Calculated properties

Crystal	Space group	Method	Remark	ω_max(Γ) [cm⁻¹]	measured
orthorhombic W2MoSi6	C222	PET-OMAD-S (machine-learned potential)	without LO-TO splitting	410	-
fluorite-type CoSi2	Fm-3m	PBE	without LO-TO splitting	332	-
tetragonal HfNbC2	P4/mmm	PBEsol	without LO-TO splitting	629	-
wurtzite AlAs	P63mc	r²SCAN+D3(BJ)	without LO-TO splitting	370	AlAs (zinc blende, F-43m): highest zone-centre phonon 363 cm⁻¹ (Raman)